Computed values

Al$_2$MnV (Imm2, #44) / HISS / theoretical E$_g$: 0.00 eV
SnGaSb (P$\bar{3}$m1, #164) / PBEsol / mean atomic volume: 30.9 Å³ per atom
PdRb$_2$AsP (P2$_1$/m, #11), +2.4% (001) biaxial strain, out-of-plane dimension fixed / PBEsol / lowest optical-branch frequency at the BZ center (negative for an imaginary mode): 36.55 cm⁻¹
ordered Ba$_2$AgAs$_{0.5}$P$_{0.5}$ (P2/m, #10) / PBEsol / θ$_D$^el: 156.9 K
Fr2Rb2CuAg3Te4 (Cm) / r²SCAN+rVV10 / m$_e$*: 0.11 m_0
CeZn2GaAl (Imm2) / PBEsol (remark: without LO-TO splitting) / top zone-centre optical mode: 285 cm⁻¹
Y$_3$MgN (Pm$\bar{3}$m, #221), (001)-plane biaxial strain: -1.5% / HSE06 (remark: doubtful: the average over energy may be far from the value at the Fermi level itself, and can even change the other way) / DOS within ~0.2 eV of E$_F$: 0.816 states/eV per atom
Nb$_2$MoN$_3$ (Cm, #8) / r2SCAN / e-ph coupling constant: 0.526 / mean free path l$_e$ of conduction electrons at room temperature: 5.029 nm
L10 PtNi (P4/mmm, #123) / HSEsol / DOS within ~0.4 eV of E$_F$: 0.378 states/eV per atom / spin polarization near the Fermi level: -36.90 % / maximum site-projected spin moment: 1.249 μ_B; vs observed: Ni0.5Pt0.5 (alloy, Fm-3m): ordered moment 0.28 μB (for Ni, magnetic diffuse neutron scattering)
CrVB (Ima2, #46) / LDA / formation energy from the elements: -0.53 eV/atom
ordered In$_{0.75}$Al$_{0.25}$P$_{0.75}$Sb$_{0.25}$ (R3m, #160), constrained to the In$_3$AlAs$_3$Sb lattice / HISS+SOC / theoretical E$_g$: 0.00 eV
rock salt zirconium nitride, -1.5% axial strain in the [111] direction / HSE06 / DOS within ~0.2 eV of E$_F$: 0.276 states/eV per atom / average v$_F$: 11.92 10⁵ m/s
ordered In$_{0.2}$Ga$_{0.6}$Al$_{0.2}$As$_{0.4}$Sb$_{0.6}$ (Cm, #8), pressure: 3 GPa / r2SCAN (remark: without LO-TO splitting) / top zone-centre optical mode: 345 cm⁻¹
ordered LaGe$_{0.5}$Si$_{0.5}$ (Pmc2$_1$, #26) / PBEsol / bulk elastic modulus: 72 GPa
cubic perovskite VCsF$_3$ / SevenNet-l3i5 (machine-learned potential) / mean atomic volume: 16.4 Å³ per atom
ordered CdSe$_{0.5}$Te$_{0.5}$ (P$\bar{4}$m2, #115), -0.75% axial strain in the [001] direction / Stillinger-Weber (force field) / mean atomic volume: 30.7 Å³ per atom
LiLa2NbO6 (P21/c), -1% biaxial strain in the (001) plane / r2SCAN / static relative permittivity: 32.2
InNi$_2$Fe$_2$ (R$\bar{3}$m, #166) / SevenNet-0 (machine-learned potential) / bulk elastic modulus: 140 GPa
Al$_4$AuPt (P4/mmm, #123) / HSE06 / theoretical E$_g$: 0.00 eV
Zr$_2$Se (P6$_3$/mmc, #194) / LDA / mean atomic volume: 20.6 Å³ per atom; vs observed: Zr2Se (Pnnm): volume 19.91 Å³/atom (diffraction)
YCsS$_2$ (R3m, #160) / HSE06 / unit-cell edge length a: 4.074 Å / c lattice constant: 24.29 Å / mass per unit volume: 4.081 g/cm³ / mean nearest-neighbor separation: 2.941 Å
TiIrCoAl (F-43m) / MS-PBEl / formation energy from the elements: -0.93 eV/atom
HfGeO4 (Cmmm), +3% biaxial strain in the (001) plane / r2SCAN / strain energy per atom: 23.37 meV atom⁻¹ / ⟨σ$_∥$⟩ (tension positive): 11.26 GPa
TlScSe$_2$ (P6$_3$/mmc, #194) / PBEsol / lowest optical-branch frequency at the BZ center (negative for an imaginary mode): 35.92 cm⁻¹